PET-MAD-S 1.6+D3(BJ) (machine-learned potential) gives CuInSnTe₄ [I4̄] a formation energy of -0.28 eV atom⁻¹. In experiments on KF (Fm-3m), the formation enthalpy is -567.3 kJ/mol (298 K). r²SCAN predicts that CsCl-type KF has a formation energy of -2.89 eV atom⁻¹. WC gives LaGaTeSe [Pm] a formation energy of -1.23 eV atom⁻¹. GGA-PBEsol predicts that Y₇Co₂Te₂ [Imm2] has a formation energy of -0.63 eV atom⁻¹. GGA-PBEsol gives Ti₃MoC₄ [I4/mmm] a formation energy of -0.76 eV atom⁻¹. GGA-PBEsol predicts that Sc3PdCu2Zn3 [P-62m] has a formation energy of -0.43 eV atom⁻¹. MS1 gives AgInSTe [Cc] (remark: doubtful: it includes the strain energy of another functional's geometry) a formation energy of -0.34 eV atom⁻¹. r²SCAN+SOC predicts that Be6Hg2MgZn3Te12 [Cm] (remark: doubtful: it includes the strain energy of another functional's geometry) has a formation energy of -0.42 eV atom⁻¹. HSE gives Zn3Ga2Ge3N8 [P-4] (remark: doubtful: it includes the strain energy of another functional's geometry) a formation energy of -0.33 eV atom⁻¹. When BaSiF6 (R-3m) is measured, the formation enthalpy is -2894 kJ/mol (298 K). PET-MAD-S 1.6 (machine-learned potential) gives BaSiF₆ [Fm3̄m] a formation energy of -3.77 eV atom⁻¹. PET-OMat-S (machine-learned potential) gives WNi12Zn3 [P4/mmm] a formation energy of -0.13 eV atom⁻¹. r²SCAN+SOC gives Mg₆IrPd₂ [P3̄m1] a formation energy of -0.40 eV atom⁻¹. optB86b-vdW gives Ta₂MoVS₈ [Pmm2] (remark: doubtful: it includes the strain energy of another functional's geometry) a formation energy of -1.13 eV atom⁻¹. r²SCAN gives La2AgSi2 [C2/m] (remark: doubtful: it includes the strain energy of another functional's geometry) a formation energy of -0.66 eV atom⁻¹. GGA-PBEsol predicts that Hf₈B₅C₃ [I4/mmm] has a formation energy of -0.64 eV atom⁻¹. rev-vdW-DF2 gives a sheet of Sn2TeS6 [P-31m] (1 layer) (remark: doubtful: it includes the strain energy of another functional's geometry) a formation energy of -0.29 eV atom⁻¹. SevenNet-l3i5 (machine-learned potential) gives MnCu3Al4 [P4/mmm] a formation energy of -0.24 eV atom⁻¹. PET-OMAD-S (machine-learned potential) gives Li₂CdSiTe₃Se [Cm] a formation energy of -0.56 eV atom⁻¹. PET-MAD-S 1.6 (machine-learned potential) predicts that Rb₃KCl₈ [P1] has a formation energy of -1.54 eV atom⁻¹. r²SCAN predicts that Hf5Co4Pd [P4/mmm] has a formation energy of -0.45 eV atom⁻¹. PET-OMAD-S (machine-learned potential) gives CaMg₅Y₄ [P4/mmm] a formation energy of -0.10 eV atom⁻¹. N12 gives V₄Co₂Ni₃ [Fmm2] (remark: doubtful: it includes the strain energy of another functional's geometry) a formation energy of -0.10 eV atom⁻¹. r²SCAN+SOC gives CaZn₂Bi₂ [P3̄m1] (remark: doubtful: it includes the strain energy of another functional's geometry) a formation energy of -0.34 eV atom⁻¹. HSE predicts that Mg₂Hf₂Ti [I4/mmm] (remark: doubtful: it includes the strain energy of another functional's geometry) has a formation energy of 0.03 eV atom⁻¹. mBEEF predicts that SnSi₈C [Cm] (remark: doubtful: it includes the strain energy of another functional's geometry) has a formation energy of 0.21 eV atom⁻¹. r²SCAN+D3(BJ)-ATM predicts that Y2ZnSn [P21/m] has a formation energy of -0.67 eV atom⁻¹. MACE-MPA-0 (machine-learned potential) gives PtZn3 [I4/mmm] a formation energy of -0.40 eV atom⁻¹. Measurements on Co2Al5 (P63/mmc) find a formation enthalpy of -290 kJ/mol (experimental value quoted from de Boer et al.). LAK gives Co₂Al₅ [P6₃/mmc] (remark: doubtful: it includes the strain energy of another functional's geometry) a formation energy of -0.32 eV atom⁻¹. GGA-PBEsol predicts that Mn₂RuSn [F4̄3m] (remark: doubtful) has a formation energy of 0.02 eV atom⁻¹. DFT-LDA gives YScN₂ [R3̄m] (remark: doubtful: it includes the strain energy of another functional's geometry) a formation energy of -2.22 eV atom⁻¹. HSE gives GaAl₃BAs₅ [R3m] a formation energy of -0.35 eV atom⁻¹. DFT-LDA predicts that TaNiCu [P6̄m2] (remark: doubtful: it includes the strain energy of another functional's geometry) has a formation energy of -0.13 eV atom⁻¹.